Computed values

| compound | space group | case | method | remark | result | measured |
|---|---|---|---|---|---|---|
| AlPt2Cd | P4/mmm, No. 123 | - | SevenNet-l3i5 (machine-learned potential) | - | cell volume per atom 16 Å3/atom | - |
| scandium trihydride | R-3c, No. 167 | 10 GPa | WC | - | density of states within about 0.2 eV of the Fermi energy 0.111 states/eV per atom | - |
| C14 TiCr2 | P63/mmc | -2.25% biaxial strain in the (10-10) plane | r²SCAN-L | - | density of states within about 0.4 eV of the Fermi energy 0.749 states/eV per atom | - |
| Al3CuPt3 | R3m, No. 160 | - | WC | - | density of states within about 0.2 eV of the Fermi energy 0.450 states/eV per atom | - |
| C16H12S2 | P21, No. 4 | - | SevenNet-l3i5+D3(BJ) (machine-learned potential) | - | cell volume per atom 10 Å3/atom | volume = 10.77 Å³/atom (300 K, diffraction) |
| PbCa4O5 | I4, No. 79 | - | SevenNet-0 (machine-learned potential) | - | elastic stiffness coefficient c44 52.55 GPa; Poisson's ratio (Hill) 0.264; longitudinal acoustic velocity (polycrystalline average) 5.571 km/s; polycrystalline transverse sound velocity 3.156 km/s; Debye temperature (elastic) 423.0 K | - |
| Y4PtGa3 | Imm2 | - | GGA-PBEsol | - | cell volume per atom 23 Å3/atom | - |
| YLuK2F8 | P4/mmm | - | GGA-PBEsol | - | calculated band gap 6.1 eV | - |
| Pt3Ag2Cu2 | C2/m | - | r2SCAN meta-GGA | without LO-TO splitting | maximum zone-center phonon frequency (no LO-TO splitting) 192 cm-1 | - |
| CdSrK2Sb2 | P-4m2, No. 115 | - | r2SCAN meta-GGA | - | cell volume per atom 37 Å3/atom | - |
| Ru2P2SeS | P-1, No. 2 | ordered P-1 structure with 64% unlike-atom pairs | r2SCAN meta-GGA | - | cell volume per atom 16 Å3/atom | - |
| AlIn2N3 | P3m1, No. 156 | +1% axial strain in the [0001] direction | DFT-LDA | - | reciprocal of the direction-averaged inverse hole effective mass 0.239 m_e | - |
| NbPt2Ni | I4/mmm | - | PET-OMat-S (machine-learned potential) | - | cell volume per atom 15 Å3/atom | - |
| Sc4As3S | Cmmm | on the lattice of Sc4P3S | HISS | - | calculated band gap 0.0 eV | - |
| AlB3As4 | R3m, No. 160 | - | MACE-MPA-0 (machine-learned potential) | - | cell volume per atom 16 Å3/atom | - |
| C22H24S2 | P-1, No. 2 | 2 GPa | r²SCAN+D3(BJ) | - | cell volume per atom 8 Å3/atom | C22H24S2 (P-1) at ambient pressure: volume = 9.79 Å³/atom (300 K, diffraction) |
| In4NP2As | Pmm2, No. 25 | - | r²SCAN+D4 | - | density of states within about 0.2 eV of the Fermi energy 0.020 states/eV per atom | - |
| CoHf6Se2 | P-62m, No. 189 | - | r2SCAN meta-GGA | - | calculated band gap 0.0 eV | - |
| NiTiSi3 | Cmmm, No. 65 | - | r2SCAN meta-GGA | - | density of states within about 0.2 eV of the Fermi energy 0.261 states/eV per atom | - |
| AgRbF6 | R-3, No. 148 | - | GW (G₀W₀@r²SCAN) | - | calculated minimum direct energy gap 5.413 eV | - |
| CdPt3Sr2Sb4 | P-4m2, No. 115 | - | HISS+SOC | - | density of states within about 0.2 eV of the Fermi energy 0.213 states/eV per atom | - |
| NiLaO2 | P4/mmm, No. 123 | - | AM05+U | doubtful | largest local magnetic moment (spin contribution) 0.000 μ_B | - |
| Au8Cr | I4/mmm, No. 139 | - | DFT-LDA | - | calculated band gap 0.0 eV | - |
| Al3Co4Ge | Pmmm, No. 47 | -2% axial strain in the [001] direction | GGA-PBEsol | - | unit cell dimension a 2.951 angstrom; cell parameter along the b axis 3.924 angstrom; lattice parameter c 7.827 angstrom; ρ 7.133 g cm⁻³; average nearest-neighbour interatomic distance 2.427 angstrom; distance from aluminum to the closest atom in its first coordination shell 2.426 angstrom | - |
| Bi2AsSe2 | C2/m | at 4 GPa | SCAN+rVV10 | - | cell volume per atom 25 Å3/atom | - |
| Mo3Rh | Pm-3n | +1.5% biaxial strain in the (110) plane | r2SCAN meta-GGA | - | density of states within about 0.2 eV of the Fermi energy 1.265 states/eV per atom; energy relative to the unstrained structure 8.435 meV atom⁻¹; mean in-plane stress σ∥ (positive = tensile) 5.903 GPa | - |
| GaNb4C3 | P63/mmc, No. 194 | (0001) biaxial strain, ε = +1.6% | PET-MAD-S 1.6 (machine-learned potential) | - | cell volume per atom 13 Å3/atom | - |
| strontium nickel tungstate | I4/m, No. 87 | +1% axial strain in the [001] direction | GGA-PBEsol | - | net magnetic moment μ 0.2 μ_B/atom | - |
| Cd6S2SeTe3 | P3m1, No. 156 | - | PET-OMat-S (machine-learned potential) | - | heat of formation -0.5 eV atom⁻¹ | - |
| AuCd-type PtMo | - | +1% [100] uniaxial strain, lateral dimensions fixed | HSE06 hybrid DFT | - | calculated band gap 0.0 eV | - |
| CsKNaP | P-3m1 | - | SevenNet-l3i5 (machine-learned potential) | - | heat of formation -0.3 eV atom⁻¹ | - |
| beta-niobium subcarbide | P-31m, No. 162 | - | MS-B86bl | - | density of states within about 0.2 eV of the Fermi energy 0.416 states/eV per atom | - |